{"compound": "potassium iron fluoride (KFeF6)", "space_group": "R-3", "method": "PBEsol", "lowest Γ-point phonon frequency excluding acoustic modes (imaginary reported as negative) [cm-1]": 37.54, "threshold energy for strong absorption (10 per micrometer) [eV]": 2.174, "power reflection coefficient at 589 nm [%]": 18.50, "refractive index n (λ = 589 nm)": 2.453, "k at 589 nm": 0.341, "refractive index n (λ = 193 nm)": 1.093}
{"compound": "ordered Sn0.25Ge0.125Si0.625", "space_group": "P1", "method": "MS1", "hole eff. mass (directional harmonic avg.) [m_0]": 0.185}
{"compound": "silver gallium telluride (AgGaTe2)", "space_group": "I4/mcm", "method": "r2SCAN", "volume [Å³ per atom]": 26.7, "observed": "AgGaTe2 (I-42d): volume 29.51 Å³/atom (diffraction)"}
{"compound": "Hg5Se4Te", "space_group": "R3m", "system": "+1.5% biaxial strain in the (0001) plane", "method": "r2SCAN", "volume [Å³ per atom]": 31.4}
{"compound": "zirconium tantalum tin sulfide (ZrTaSn2S8)", "space_group": "P2/m", "system": "(100) in-plane biaxial strain of +2.4%", "method": "r²SCAN+D3(BJ)", "N(E) within ~0.4 eV of EF [states/eV per atom]": 0.206, "E_strain [meV per atom]": 5.707, "mean in-plane normal stress in the tension-positive convention [GPa]": 1.639}
{"compound": "sodium barium vanadium fluoride (NaBaVF6)", "space_group": "P312", "system": "(0001)-plane biaxial strain: +1%, cell clamped out of plane", "method": "PBEsol", "remark": "doubtful: the gap is so narrow that the bands may be crossed or inverted", "calculated Eg [eV]": 0.12}
{"compound": "vanadium nickel silicide (VNi3Si2)", "space_group": "P-6m2", "method": "PET-OMat-S (machine-learned potential)", "elastic tensor component C11 [GPa]": 107.2, "elastic tensor component C12 [GPa]": 371.4, "elastic tensor component C13 [GPa]": 78.09, "elastic tensor component C33 [GPa]": 385.1, "elastic tensor component C44 [GPa]": -0.33}
{"compound": "intermetallic Pd5AuIn4", "space_group": "P4/mmm", "system": "(100) in-plane biaxial strain of +1%", "method": "r2SCAN", "N(E) within ~0.2 eV of EF [states/eV per atom]": 0.329, "E_strain [meV per atom]": 0.638, "mean in-plane normal stress in the tension-positive convention [GPa]": 0.803}